DFT results

Calculations on Ge3SiO8 in C2/m with HSE06 yield a calculated energy band gap of 4.30 eV.
With PBE0@PBE, we obtain for In2AlP3 in I-4m2 a calculated energy band gap of 2.68 eV.
With GW (G₀W₀@PBE), we obtain for Mg2AlTaO6 in P4/mmm a calculated energy band gap of 3.04 eV.
With PBEsol, we obtain for orthorhombic WMoPtSi3 in Amm2, No. 38 (at the lattice parameters of WMoGeSi3) a calculated energy band gap of 0.00 eV.
As measured, Cu2MgSnS4 (I-4) has a band gap of 1.55 eV (film, optical absorption). With PBEsol, we obtain for kesterite copper magnesium tin sulfide (biaxially strained by +3% in the (001) plane, cell otherwise fixed) (remark: doubtful: the gap is so narrow that the bands may be crossed or inverted) a calculated energy band gap of 0.04 eV.
Calculations on trigonal barium zincate in P3121, No. 152 with HSE06@PBE yield a calculated energy band gap of 3.85 eV.
Calculations on tetragonal GeSb2S4 in I-4m2, No. 119 with HSEsol yield a calculated energy band gap of 0.00 eV.
Calculations on Cd6S3Se2Te in Cm with PBE0@PBE yield a calculated energy band gap of 2.00 eV.
Experimentally, CdSe (F-43m) has a band gap of 1.68 eV (zincblende, 300 K, direct). Calculations on zinc-blende cadmium selenide with LDA yield a calculated energy band gap of 0.25 eV.
Experimentally, unstrained ZnO (wurtzite, P63mc) has a band gap of 3.37 eV (bulk). Calculations on wurtzite zinc oxide in P63mc, No. 186 ((11-20) in-plane biaxial strain of -3%) with PBE yield a calculated energy band gap of 0.72 eV.
In experiments on WSi2 (hexagonal, P6222), the band gap is 0.4 eV (film, thermal gap from intrinsic region above 800 K, metastable phase, sheet resistivity vs temperature). With PBE, we obtain for hexagonal tungsten disilicide (remark: doubtful: the gap is so narrow that the bands may be crossed or inverted) a calculated energy band gap of 0.02 eV.
Calculations on tetragonal Hf2TiSiO8 in I-4m2, No. 119 (sheared by +3.6% between the [110] and [001] axes) with PBEsol yield a calculated energy band gap of 3.75 eV.
With HSE06@PBE, we obtain for tetragonal Ga2AlSbAs2 in I-4m2, No. 119 a calculated energy band gap of 1.00 eV.
Calculations on tetragonal CdGeO2 in P4/nmm, No. 129 (at the lattice parameters of CdSnO2) with LDA yield a calculated energy band gap of 0.93 eV.
Experimentally, NiAs2 (β, rammelsbergite, marcasite type, Pnnm) has a band gap of 0.05 eV (ceramic, approximate thermal gap from 400-500 K data, sintered sample, resistivity versus temperature). Calculations on pyrite-type nickel diarsenide with HSE06 yield a calculated energy band gap of 0.00 eV.
When CdF2 (Fm-3m) is measured, the band gap is 7.8 eV (an indirect gap, at an unstated temperature). With GW (G₀W₀@PBE), we obtain for CdF2 in P42/mnm a calculated energy band gap of 5.51 eV.